Calculated properties

- HfCoSi (F-43m): DFT (LDA) density of electronic states g(E) within roughly 0.2 eV on either side of the Fermi level 1.721 states/eV per atom, Fermi-surface average of vF 1.646 10⁵ m/s, DOS spin polarization near EF -9.17 %, highest spin moment of any atom 0.204 Bohr magnetons
- orthorhombic Al3Ni2Pt (No. 42), -2.4% uniaxial strain along [100]: CHGNet 0.3.0 (machine-learned potential) mean atomic volume 13.6 Å³ per atom
- HfS2, two-dimensional (2D) nanosheet: DFT-HSE06 calculated lowest direct bandgap 2.989 eV
- ScTaSb2Cl2 (P2/m), at 4 GPa: r2SCAN+SOC density of electronic states g(E) within roughly 0.2 eV on either side of the Fermi level 0.441 states/eV per atom
- B2 AgMg (No. 221): DFT-PBEsol mean atomic volume 17.6 Å³ per atom; vs measured: volume = 17.64 Å³/atom (diffraction)
- orthorhombic Al4As2NSb (No. 25): DFT-r2SCAN crystal density 4.050 g/cm^3, mean nearest-neighbour (NN) spacing 2.310 Å, lattice parameter a 3.871 Å, unit-cell edge length b 3.895 Å, lattice constant c 10.70 Å, average distance from the Al site to its first coordination shell 2.334 Å
- rhombohedral CoRuSi4 (No. 166), at 2 GPa: PET-OMat-S (machine-learned potential) mean atomic volume 13.9 Å³ per atom
- orthorhombic ordered Hf0.5Zr0.5N (No. 51): MACE-MPA-0 (machine-learned potential) configurational energy (P-6m2 ordering taken as zero) 12.01 meV per atom
- orthorhombic ordered SnHf0.5Ti0.5O3 (No. 38), on the lattice of Pb2HfTiO6: DFT-PBE calculated lowest direct bandgap 2.200 eV
- SrHf5 (P2/m), +0.75% uniaxial strain along [010]: DFT-r2SCAN density of electronic states g(E) within roughly 0.2 eV on either side of the Fermi level 1.142 states/eV per atom, energy relative to the unstrained structure 0.421 meV per atom, σ (uniaxial, tension positive) 0.872 GPa
- triclinic ordered BaHf0.75Zr0.25S3 (No. 2), -2% uniaxial strain along [001]: DFT-r2SCAN (remark: doubtful) hole effective mass (harmonic mean over directions) 0.421 m0
- RbAu (Pm-3m), +2.25% biaxial strain in the (001) plane: DFT-r2SCAN calculated bandgap 0.73 eV
- cubic perovskite SrTaO3 (Pm-3m): DFT-r2SCAN mean atomic volume 13.2 Å³ per atom
- cubic HfPbS3 (No. 221), on the lattice of PbVS3: DFT-r2SCAN mean nearest-neighbour (NN) spacing 2.520 Å, average Hf-site bond length (6 nearest neighbors) 2.327 Å
- 1T-S2Ta (No. 164), +1% uniaxial strain along [1-100], other dimensions held: DFT-PBEsol density of electronic states g(E) within roughly 0.2 eV on either side of the Fermi level 0.484 states/eV per atom, Fermi-surface average of vF 5.433 10⁵ m/s
- tetragonal BOW4 (No. 119): DFT-PBE crystal density 16.60 g/cm^3, mean nearest-neighbour (NN) spacing 2.173 Å, lattice parameter a 4.354 Å, lattice constant c 8.041 Å, average O-site bond length (6 nearest neighbors) 2.183 Å
- trigonal AlInN3Sc (No. 156), -2.25% biaxial strain in the (10-10) plane: DFT-PBE hole effective mass (harmonic mean over directions) 0.679 m0
- Na3As-type Li3P: DFT-PBE Hill-averaged shear modulus GH 34.64 GPa, Hill Young's modulus EH 80.93 GPa, elastic stiffness coefficient c11 99.99 GPa, elastic stiffness coefficient c12 22.51 GPa, elastic stiffness coefficient c13 4.18 GPa
- tetragonal LaNaOS (No. 129): MACE-MPA-0 (machine-learned potential) enthalpy of formation -2.36 eV atom⁻¹
- rhombohedral C5Nb2V2W (No. 166): MACE-MPA-0 (machine-learned potential) enthalpy of formation -0.34 eV atom⁻¹
- ordered W0.5Mo0.5Se2, two-dimensional (2D) nanosheet, +0.8% biaxial strain in its plane: optB86b-vdW ionization energy 5.45 eV
- tetragonal AuNaO8Re2 (No. 82): LDA+U calculated lowest direct bandgap 1.266 eV
- orthorhombic AgBr3Cu2 (No. 63): DFT-PBEsol enthalpy of formation -0.29 eV atom⁻¹
- WReS4 (P-6m2): DFT (LDA) density of electronic states g(E) within roughly 0.2 eV on either side of the Fermi level 0.540 states/eV per atom